With DFT-HSE06, we obtain for Cs2LiTlF6 (No. 225) a computed Eg of 5.45 eV.
Measurements on PbTe0.5Se0.5 (alloy, Fm-3m) find a band gap of 0.3 eV (300 K, optical gap). Calculations on ordered PbTe0.5Se0.5 (No. 166) with DFT-HSE06 yield a computed Eg of 0.94 eV.
As measured, Li2BaSiSe4 (I-42m) has a band gap of 2.47 eV (tetragonal). Calculations on Li2BaSiSe4 (I-42m) with DFT-HSE06 yield a computed Eg of 2.81 eV.
Calculations on Hf2ReIr (No. 123) with DFT-r2SCAN yield a computed Eg of 0.00 eV.